DFT results

hybrid DFT (HSE06) gives Li3TaSe4 (space group P-43m) a theoretical direct gap E_g,dir of 3.853 eV. DFT (PBEsol) predicts that Mg2Mn5STe6 (space group R3m) (in the unit cell of Mg2Zn5STe6) (remark: without LO-TO splitting) has a highest Γ-point phonon frequency of 368 1/cm. DFT (r2SCAN) gives Na3Ag2AuC6 (space group C2/m) a mean atomic volume of 18.2 A^3/atom. PET-OMAD-S (machine-learned potential) predicts that ordered Mg0.5Cd0.5O (space group R-3m) has a mean atomic volume of 11.2 A^3/atom. PET-OMAD-S (machine-learned potential) gives LiScCu4 (space group F-43m) (remark: without LO-TO splitting) a highest Γ-point phonon frequency of 329 1/cm. hybrid DFT (HSE06) predicts that chalcopyrite AgInS2 (space group I-42d) (+1% uniaxial strain along [100]) has a theoretical energy gap of 1.51 eV. Experiment gives unstrained AgInS2 (chalcopyrite, I-42d) a band gap of 1.9 eV (298 K, low-temperature form). optB88-vdW predicts that Pt3Se4TeS (space group Cm) has a mean atomic volume of 22.5 A^3/atom. rSCAN gives Mg3BN3 (space group P4/mmm) (+2.4% [110] uniaxial strain) a ΔE vs. the undeformed cell of 2.478 meV/atom and an applied uniaxial stress (σ > 0 for tension) of 3.166 GPa. DFT (r2SCAN) predicts that zinc blende ZnS (space group F-43m) (-2% [001] uniaxial strain) has a lowest ω_opt(Γ) (< 0 if imaginary) of 273.1 1/cm, a mean electronic dielectric constant ε_∞ of 5.435, a direction-averaged n(0) of 2.331 and a birefringence Δn (n_e − n_o) of -0.022. Experiment gives unstrained ZnS (cubic, F-43m) an electronic permittivity of 5.1 (298 K). Experiment gives unstrained ZnS (wurtzite, P63mc) a size of the birefringence of 0.02. Experiment gives unstrained ZnS (zincblende, F-43m) a refractive index of 2.25 (at 10600 nm). PBEsol+D3(BJ) gives CuGa5O8 (space group F-43m) a magnetic moment of 0.02 μ_B/atom. DFT (PBEsol) predicts that SrMg7O8 (space group P3m1) has a mean atomic volume of 12.9 A^3/atom. evGW@r²SCAN gives rutile GeO2 (space group P42/mnm) (+1.6% uniaxial strain along [001]) a theoretical energy gap of 4.63 eV. When unstrained GeO2 (rutile, P42/mnm) is measured, the band gap is 4.68 eV (10 K, optical absorption).